formula, space group, case, expt., theory, result
BaNCOI, Pnma, -, "volume 23.53 Å³/atom (298 K, diffraction)", DFT (r2SCAN), volume 23.9 Å³/atom
Na2PtS2, Immm, -, -, DFT-LDA, hole effective mass (harmonic mean over directions) 1.098 m₀
ZrCu2Si2, I4/mmm, "(100) surface plane, 5.6-Å-thick slab", -, r2SCAN+SOC, electron work function 4.55 eV
Hg2Zn4SeTe5, P3m1, "Zn_Hg[0] center (next to 3 Se and 1 Te), 48 atoms per supercell", -, hybrid DFT (HSE06), average displacement of first-nearest-neighbor atoms away from the defect site -0.139 Å; maximum host-atom displacement 0.164 Å
Sc3AgIn2, P-3m1, "(10-10) surface plane, 4.3-Å-thick slab", -, DFT-LDA, "near-Fermi-level density of states (DOS, window half-width ≈ 0.2 eV) 1.299 states/eV per atom"
BaCu2Si, Pmmn, "(010) surface plane, 13.1-Å-thick slab", -, r2SCAN+SOC, electron work function 3.02 eV
La2PdNiSb2, P-6m2, "(11-20) surface plane, 9.0-Å-thick slab", -, hybrid DFT (HSE06), calculated lowest direct bandgap 0.790 eV
CrPd3, Fmmm, "O_i[0] center, 32-atom cell, Pd-rich growth conditions", -, DFT (PBEsol), defect formation energy -0.07 eV